How well do first-principles methods describe RbH2PO2 (Pnma)?

Volume: calculated: r2SCAN 15.94 Å³/atom; r2SCAN+rVV10 15.22 Å³/atom | expt.: 16.05 Å³/atom (298 K, diffraction)